First-principles data

[MACE-MPA-0 (machine-learned potential)] W2NiPt (space group Pmmm): volume = 15 Å³/atom
[GGA-PBEsol] WAg2Ni2 (space group C2/m), (001) biaxial strain, ε = -1%: volume = 14 Å³/atom
[HSE06+D3(BJ)] C4H4N6S2 (space group C2/c): volume = 12 Å³/atom [lab value: volume = 11.82 Å³/atom (293 K, diffraction)]
[r²SCAN] Cs2LuInI6 (space group P4/mmm): volume = 49 Å³/atom